Calculated properties

BaPt2Zn4 (I4/mmm) / HSE03 / wavenumber of the lowest-lying optical phonon at the Brillouin zone centre (negative if imaginary) 60.79 cm^-1
FeB (P-6m2, No. 187) / HSE06 / volume per atom 7.8 Å³ per atom; vs observed: FeB (Pnma): volume = 8.23 Å³/atom (300 K, diffraction)
BaCu2Al (R-3m, No. 166) / PBEsol+D3(BJ) / volume per atom 21.1 Å³ per atom
Nb3MoCN2 (Immm, No. 71) / MACE-MPA-0 (machine-learned potential) / K_0 280 GPa
ZrRhPdAu (Pmmm, No. 47), uniaxially strained by -1.6% along [010] / PBEsol / DOS within ~0.2 eV of E_F 0.172 states/eV per atom / average v_F 3.849 10⁵ m/s / elastic strain energy 2.388 meV/atom / longitudinal stress in uniaxial tension (+) or compression (−) -3.014 GPa
Hf2ZrPt3Ni3Zn3 (Imm2, No. 44) / PBEsol (remark: doubtful: the cell and its end members may not have kept one structure) / HfPtNiZn–ZrPtNiZn mixing energy (F-43m endmembers as reference) 0.006 meV/atom
SeOF2 (P2_1/m, No. 11), 3 GPa / HSE06+D3 (remark: without LO-TO splitting) / highest-frequency Γ mode without LO–TO splitting 1050 cm^-1
LiAg3HfSe4 (P-43m, No. 215) / HSE06 / CBM effective mass 0.30 m0
CaAg2SiSe2S2 (C2, No. 5) / LDA / calculated energy band gap 0.00 eV
ordered In0.25Ga0.5Al0.25 (Pmmm, No. 47) / PBEsol / wavenumber of the lowest-lying optical phonon at the Brillouin zone centre (negative if imaginary) 12.15 cm^-1
CsInW2O8 (P-3m1, No. 164), -3% biaxial strain in (10-10), no Poisson relaxation / r2SCAN (remark: without LO-TO splitting) / highest-frequency Γ mode without LO–TO splitting 1038 cm^-1
HfMnCuRh (F-43m) / PET-OMat-S (machine-learned potential) / arithmetic mean of the Voigt and Reuss shear moduli 23.77 GPa / modulus of elasticity (Hill average) 67.55 GPa / stiffness matrix element C11 147.3 GPa / stiffness matrix element C12 140.7 GPa / stiffness matrix element C44 64.33 GPa / Poisson's ratio (Voigt–Reuss–Hill average) 0.421
V2WO8 (Cm, No. 8) / r2SCAN (remark: without LO-TO splitting) / highest-frequency Γ mode without LO–TO splitting 1019 cm^-1
L12 TiPd3, -1% equibiaxial strain in (001) / rVV10 / DOS within ~0.2 eV of E_F 0.699 states/eV per atom / average v_F 1.872 10⁵ m/s / elastic strain energy 2.796 meV/atom / mean in-plane stress σ_∥ (positive = tensile) -2.596 GPa
Zr3TeSe5 (P31m, No. 157) / rVV10 / K_0 33 GPa
RbMgAgTe2 (I-4m2) / r2SCAN / formation energy -0.92 eV/atom